HSE03 gives a (1 0 0) slab of yttrium orthoniobate in P2$_{1}$ (15.3 Å film) a calculated minimum direct band gap of 3.826 eV. When YNbO4 (C2/c) is measured, the optical gap is 4.4 eV (at an unstated temperature, from Tauc plots of transmittance, on a single crystal).
PET-OMat-S (machine-learned potential) predicts that an indium-for-aluminum substitution in intermetallic AlZn in P$\bar{6}$m2 (1 in 18) has a substitution energy E$_{sub}$ of 0.62 eV.
DFT-PBE gives a (10$\bar{1}$0) slab of dinickel germanide in P6$_{3}$/mmc (3.5 Å film) an average nearest-neighbor distance ⟨d$_{NN}$⟩ of 2.364 Å, a slab thickness between the outermost nuclei of 2.374 Å and a shortest interatomic distance of 2.273 Å.
DFT-PBEsol predicts that Fe$_{2}$SbAsS$_{2}$ in P2$_{1}$ has a calculated density of 6.884 g/cc, an average nearest-neighbor distance ⟨d$_{NN}$⟩ of 2.256 Å, a length of lattice vector a of 5.823 Å, a unit-cell edge length b of 5.732 Å, a unit-cell parameter c of 5.824 Å and a β angle of the conventional unit cell of 112.4 °.